Computed values

Task: estimate the GGA-PBE result for InAl3O6 in Cm.
Answer: crystal density 4.527 g cm⁻³, mean nearest-neighbour distance 1.854 Å, lattice parameter a 12.12 Å, cell length b 3.029 Å, cell parameter along the c axis 6.040 Å and cell angle beta (conventional cell) 105.1 degrees

Q: What does PET-OMAD-S+D3(BJ) (machine-learned potential) give for Ga2AlPAs2 in I-4m2 (remark: without LO-TO splitting)?
A: The highest phonon wavenumber at q = 0 (without LO–TO splitting) is 390 cm^-1.

Q: What does PBE+D3(BJ) give for Cu5CdO6 in Cm?
A: The density of states within about 0.4 eV of the Fermi energy is 0.509 states/eV per atom.

Task: estimate the PBE+U result for AuCoF3 in R-3c.
Answer: V/N 13.4 A^3/atom

Task: estimate the GGA-PBEsol result for a sheet of TaSnSe4.
Answer: density of states within about 0.2 eV of the Fermi energy 0.421 states/eV per atom

Q: What does PW91 give for magnesium plumbide (Mg2Pb) in Fm-3m (-1.5% uniaxial strain along [001]) (remark: without LO-TO splitting)?
A: The highest phonon wavenumber at q = 0 (without LO–TO splitting) is 204 cm^-1.

Task: estimate the GGA-PBEsol result for CeTi2Ge2Sb in P4mm.
Answer: magnetization M 0.15 μ_B/atom

Task: estimate the PBE0@PBE result for W4Se7Te in P3m1 (+3% biaxial strain in the (0001) plane, other dimensions held).
Answer: calculated electronic band gap 1.57 eV

Task: estimate the PET-OMat-S (machine-learned potential) result for Ti4NbN5 in I4/m (-1.5% biaxial strain in the (001) plane).
Answer: ΔE vs. the undeformed cell 8.801 meV atom⁻¹ and mean biaxial stress (tension positive) -9.928 GPa

Task: estimate the LAK result for PdNiGaAl in P4mm (remark: doubtful: it includes the strain energy of another functional's geometry).
Answer: ΔE_f -0.51 eV atom⁻¹

Task: estimate the PBE+D3(BJ) result for AuSbCl2I2 in P3m1 (at 3 GPa).
Answer: density of states within about 0.2 eV of the Fermi energy 0.481 states/eV per atom

Task: estimate the PBE+D3 result for trigonal tellurium in P3221.
Answer: minimum optical phonon frequency ω_min at the Γ point (imaginary modes negative) 82.28 cm^-1

Q: What does PET-OMat-S (machine-learned potential) give for Sc3SnN in Pm-3m?
A: The minimum optical phonon frequency ω_min at the Γ point (imaginary modes negative) is 142.6 cm^-1.

Q: What does PET-OMat-S (machine-learned potential) give for PdRh3 in Pm-3m?
A: The B_0 is 220 GPa.

Q: What does GGA-PBE give for In4PAs3 in Pmm2?
A: The V/N is 28.8 A^3/atom.

Task: estimate the GGA-PBE result for YSc2AlN4 in P4/mmm (remark: doubtful: the gap is so narrow that the bands may be inverted).
Answer: CBM effective mass 0.20 m₀

Task: estimate the GGA-PBEsol result for W2Mo3N5 in P-6m2 (+1.6% biaxial strain in the (0001) plane, other dimensions held).
Answer: mean biaxial stress (tension positive) 12.53 GPa

When GeO2 (rutile, P42/mnm) is measured, the band gap is 4.6 eV.
Task: estimate the LAK result for germanium dioxide (GeO2) in P63/mmc.
Answer: calculated minimum vertical band gap 3.965 eV

Q: What does GGA-PBE give for Sn2GeSiO8 in Cmm2 (-1% biaxial strain in the (001) plane)?
A: The distance from oxygen to the furthest atom in its first coordination sphere is 2.076 Å and the strain along the (001) plane normal is 0.621 %.

Q: What does GGA-PBE give for BaPtGe in P213?
A: The ΔE_f is -0.89 eV atom⁻¹.

Task: estimate the GGA-PBEsol result for Zr4GeSb7 in Pm (-0.8% biaxial strain in the (001) plane).
Answer: V/N 22.5 A^3/atom

As measured, Cu (Fm-3m) has a volume of 11.79 Å³/atom (293 K, diffraction).
Task: estimate the LDA result for fcc copper.
Answer: V/N 10.9 A^3/atom

As measured, V3Ga (A15 (Cr3Si type), Pm-3n) has a density of 6.6 g/cm³.
Q: What does GGA-PBE give for vanadium-gallium (V3Ga) in Cmmm?
A: The crystal density is 6.618 g cm⁻³, the mean nearest-neighbour distance is 2.615 Å, the lattice parameter a is 3.180 Å, the cell parameter along the c axis is 8.435 Å and the minimum Ga–neighbor distance d_min is 2.619 Å.

Task: estimate the GGA-PBEsol result for LiNa7O4 in C2/m.
Answer: minimum optical phonon frequency ω_min at the Γ point (imaginary modes negative) -112.3 cm^-1

Task: estimate the vdW-DF-cx result for SrSnZr2O6 in P4/mmm (remark: doubtful: it includes the strain energy of another functional's geometry).
Answer: ΔE_f -3.05 eV atom⁻¹

Q: What does GGA-PBEsol give for PdBi in P63/mmc (remark: without LO-TO splitting)?
A: The highest phonon wavenumber at q = 0 (without LO–TO splitting) is 190 cm^-1.

Q: What does GFN1-xTB (tight binding) give for Mo6PbSe4S4 in P-1 (+0.5% biaxial strain in the (001) plane) (remark: doubtful: the average over energy may be far from the value at the Fermi level itself, and can even change the other way)?
A: The density of states within about 0.4 eV of the Fermi energy is 0.632 states/eV per atom.

Q: What does PET-OMat-S (machine-learned potential) give for ZrCd2 in Fd-3m (on the lattice of ZrZn2)?
A: The Hill-averaged shear modulus G_H is 96.15 GPa, the polycrystalline Young's modulus (Hill) is 255.7 GPa, the elastic stiffness constant C11 is 374.9 GPa, the elastic stiffness constant C12 is 187.5 GPa, the elastic stiffness constant C44 is 97.80 GPa and the ν_H is 0.330.

Task: estimate the GGA-PBEsol result for Cu2GaAlO4 in P-3m1 (+1% uniaxial strain along [11-20], other dimensions held) (remark: without LO-TO splitting).
Answer: highest phonon wavenumber at q = 0 (without LO–TO splitting) 769 cm^-1

In experiments on Cr2Al (I4/mmm), the density is 5.633 g/cm³ (X-ray) and a = 2.998, c = 8.63 Å (tetragonal).
Task: estimate the GGA-PBEsol result for C11b Cr2Al.
Answer: crystal density 5.939 g cm⁻³, mean nearest-neighbour distance 2.434 Å, lattice parameter a 2.923 Å, cell parameter along the c axis 8.575 Å and ⟨d_NN⟩ (Al site, 14-fold coordination) 2.709 Å

Q: What does GGA-PBEsol give for pyrochlore Bi2Os2O7 (+0.75% biaxial strain in the (001) plane)?
A: The V/N is 12.7 A^3/atom.

Q: What does GGA-PBEsol give for Pb2ZrNbO6 in P4/mmm (+3% uniaxial strain along [110], other dimensions held)?
A: The mean nearest-neighbour distance is 2.213 Å, the minimum first-shell distance around Nb is 1.983 Å and the distance from niobium to the furthest atom in its first coordination sphere is 2.078 Å.